Computed values

Formula	Space group	Case	Method	Remark	Result	measured
RuSn	Pm-3m	-	DFT (r2SCAN)	without LO-TO splitting	highest Γ-point phonon frequency 162 1/cm	-
SnSc4Te7	P-3m1	-	r2SCAN+rVV10	without LO-TO splitting	highest Γ-point phonon frequency 248 1/cm	-
Li2AlRhO4	P2/m	-	DFT (r2SCAN)	without LO-TO splitting	highest Γ-point phonon frequency 636 1/cm	-
SrCaCdGa	F-43m	-	OFR2	-	E_form -0.35 eV per atom	-
R-niobium pentoxide	-	under uniaxial strain of +2% in the [010] direction	DFT (r2SCAN)	-	average volume per atom 14.1 A^3/atom	unstrained Nb2O5 (C2/m): volume = 14.64 Å³/atom (diffraction)
La3In2	Immm	biaxially strained by -2.4% in the (010) plane	rMS-RPBEl	-	density of electronic states g(E) within roughly 0.2 eV on either side of the Fermi level 0.812 states/eV per atom	-
hexagonal-diamond germanium	P63/mmc	+2.4% (11-20) biaxial strain, out-of-plane dimension fixed	SevenNet-l3i5 (machine-learned potential)	without LO-TO splitting	highest Γ-point phonon frequency 216 1/cm	unstrained Ge (4-layer polytype, P63/mmc): highest zone-centre phonon = 299 cm⁻¹ (powder, Raman)
NaCl-type gallium nitride	-	biaxially strained by +1.5% in the (110) plane	GFN1-xTB (tight binding)	without LO-TO splitting	highest Γ-point phonon frequency 102 1/cm	unstrained GaN (F-43m): highest zone-centre phonon = 552 cm⁻¹